Calculated properties

* Sn2GeSb (space group Cm): PET-MAD-S 1.6 (machine-learned potential) bulk modulus 54 GPa
* Ga2AlSb3 (space group P3m1): PET-MAD-S 1.6+D3(BJ) (machine-learned potential) bulk modulus 52 GPa
* rutile-type ZrO2 (space group P42/mnm): rigid-ion Morse (force field) bulk modulus 264 GPa [expt.: ZrO2 (P21/c): bulk modulus = 187 GPa (single crystal, average of single-crystal elastic constants from Brillouin scattering)]
* HfSi2 (space group Fddd): MACE-MPA-0 (machine-learned potential) bulk modulus 144 GPa
* PbTiCl6 (space group R3): PET-OMat-S+D3(BJ) (machine-learned potential) bulk modulus 13 GPa
* rocksalt ZrN: DFT-PBEsol (remark: doubtful) bulk modulus 270 GPa [expt.: bulk modulus = 248 GPa]
* Sc2Ga (space group P63/mmc): PET-MAD-S 1.6 (machine-learned potential) bulk modulus 77 GPa
* rock-salt TiN (space group Fm-3m): WC bulk modulus 300 GPa [expt.: bulk modulus = 318 GPa (rock-salt)]
* Au3Zn (space group Pm-3m): DFT-PBEsol bulk modulus 159 GPa
* Co3Fe (space group P-3m1): PET-OMat-S (machine-learned potential) bulk modulus 133 GPa
* HfSiC2 (space group P63mc): DFT-PBE bulk modulus 162 GPa
* Fe2CoAl (space group P4/mmm): MACE-MPA-0 (machine-learned potential) (remark: doubtful: it relaxed to a cell whose proportions differ from the given one's by over 8%) bulk modulus 149 GPa
* GaAlBN3 (space group C2221): MACE-MPA-0 (machine-learned potential) bulk modulus 206 GPa
* AuZn3 (space group Pm-3m), with the lattice vectors of AuCu3: PET-OMAD-S (machine-learned potential) bulk modulus 218 GPa
* Pt5InAl (space group P4/mmm): PET-OMat-S (machine-learned potential) bulk modulus 175 GPa
* B2NP (space group P-6m2): rev-vdW-DF2 bulk modulus 91 GPa
* Ga5Al2N7 (space group R-3m): PET-MAD-S 1.6 (machine-learned potential) bulk modulus 254 GPa
* BaTi2HfO6 (space group P4/mmm): DFT-PBE bulk modulus 174 GPa
* YAH (YAlO3): MACE-MPA-0+D3(BJ) (machine-learned potential) bulk modulus 177 GPa [expt.: YAlO3 (Pnma): bulk modulus = 204 GPa (room-temperature measured value quoted from Poirier)]
* YGaSb2 (space group C2221): PET-OMat-S (machine-learned potential) bulk modulus 57 GPa
* S (space group Pm-3m): DFT-PBEsol bulk modulus 99 GPa [expt.: S (orthorhombic, Fddd): bulk modulus = 7.7 GPa]
* Fe3GaN (space group Pm-3m): DFT-PBEsol (remark: doubtful: a missing or small moment may come from starting with too little spin, or none) bulk modulus 278 GPa
* CdHg6Se3Te4 (space group R3m): Stillinger-Weber (force field) bulk modulus 46 GPa
* CdMg (space group Pm-3m): DFT-PBE bulk modulus 43 GPa